How well do first-principles methods describe As2S3 (P21/c)?

Formation energy
- lab: -91.61 kJ/mol, or -0.1899 eV/atom (formation enthalpy, 298 K, fluorine bomb calorimetry)
- lab: -91.6 kJ/mol, or -0.19 eV/atom (formation enthalpy, orpiment, 298.15 K)
- lab: -22.156 kcal/mol, or -0.19216 eV/atom (formation enthalpy, orpiment, 298 K)
- calculated, SevenNet-0+D3(BJ) (machine-learned potential): -0.217 eV/atom
- calculated, PBE+D3(BJ): -0.213 eV/atom
- calculated, HSE06+D3: -0.151 eV/atom

Volume
- lab: 23.14 Å³/atom (diffraction)
- lab: 23.38 Å³/atom (diffraction)
- calculated, MACE-MPA-0+D3(BJ) (machine-learned potential): 22.5 Å³/atom
- calculated, PBE+D3(BJ): 21.8 Å³/atom
- calculated, HSE06+D3: 21.77 Å³/atom
- calculated, SevenNet-0+D3(BJ) (machine-learned potential): 21.21 Å³/atom

Band gap
- lab: 2.5 eV (monoclinic)
- calculated, GLLB-SC: 2.62 eV
- calculated, DD-RSH-CAM: 2.69 eV
- calculated, DFT-HSE06: 2.37 eV
- calculated, DFT (LDA): 1.41 eV
- calculated, PBEsol+D3(BJ): 1.45 eV
- calculated, DFT-PBEsol: 1.41 eV
- calculated, r2SCAN+rVV10: 1.76 eV
- calculated, PBE+D3: 1.50 eV
- calculated, HSE06@PBE: 2.35 eV
- calculated, HSE06+D3: 2.51 eV
- calculated, PBE+D3(BJ): 1.52 eV